DFT results

We ran DFT (PBE) on SiO2 (P6222) (-1.2% equibiaxial strain in (0001)) and found that its out-of-plane strain normal to (0001) is 1.408 %.
When double perovskite Cs2CuInBr6 is calculated with SevenNet-0 (machine-learned potential), the minimum optical phonon frequency ω_min at the Γ point (imaginary modes negative) is -38.68 cm⁻¹.
We ran DFT (LDA) on Si2N2O (Cmc21) (-1.2% uniaxial deformation along [100]) (remark: without LO-TO splitting) and found that its ω_max(Γ) is 1094 cm⁻¹.
When TiTaGe2 (P4/mmm) is calculated with DFT (PBE), the E_f is -0.16 eV/atom.
We ran DFT (PBEsol) on Cd2ZnSeTe2 (Imm2) (+3% (100) biaxial strain, out-of-plane dimension fixed) and found that its strain energy per atom is 16.55 meV atom⁻¹ and its average in-plane stress (tensile positive) is 2.872 GPa.
We ran DFT (PBEsol) on MgLa2S4 (Fd-3m) (external pressure of 4.5 GPa) and found that its ε(0) is 14.5.
When Rb2NiTe2 (Immm) is calculated with AM05, the minimum optical phonon frequency ω_min at the Γ point (imaginary modes negative) is 41.20 cm⁻¹.
When MgSiN2 (R3m) is calculated with PET-OMat-S (machine-learned potential), the atomic volume is 11.1 Å³/atom.
In experiments on HfO2 (P21/c), the Debye temperature is 484 K (polycrystal, from elastic constants, from sonic-resonance elastic moduli). We ran MACE-MPA-0+D3(BJ) (machine-learned potential) on rutile HfO2 and found that its θ_D from elastic constants is 477.8 K.
We ran rev-vdW-DF2 on Re4SSeTe6 (P3m1) and found that its E_f is 0.13 eV/atom.
We ran DFT (PBE) on PdNi7Si8 (Pm) and found that its E_f is -0.49 eV/atom.
When a sheet of PdTaNbS6 (+3% equibiaxial in-plane strain) is calculated with DFT (PBE), the workfunction is 5.60 eV.
We ran PET-OMat-S+D3(BJ) (machine-learned potential) on CdI2-type MgCl2 (+0.5% equibiaxial strain in (0001)) and found that its minimum optical phonon frequency ω_min at the Γ point (imaginary modes negative) is 159.2 cm⁻¹.
We ran PBE+D3(BJ) on Pt2S2SeTe (Cm) (-2% uniaxial strain along [010]) and found that its d_max from S to its first coordination shell is 2.494 Å and its average lateral strain is 0.865 %.
Experimentally, unstrained ZnSe (F-43m) has a volume of 22.55 Å³/atom (diffraction). When zinc-blende ZnSe (-1% equibiaxial strain in (001)) is calculated with RPBE+D3, the atomic volume is 22.6 Å³/atom.
When ZrWC2 (P-6m2) (+2.4% equibiaxial strain in (0001)) is calculated with DFT (r2SCAN), the near-Fermi-level density of states (DOS, window half-width ≈ 0.2 eV) is 0.583 states/eV per atom, the average electron speed at the Fermi level is 2.926 10⁵ m/s, the strain energy per atom is 23.97 meV atom⁻¹ and the average in-plane stress (tensile positive) is 13.28 GPa.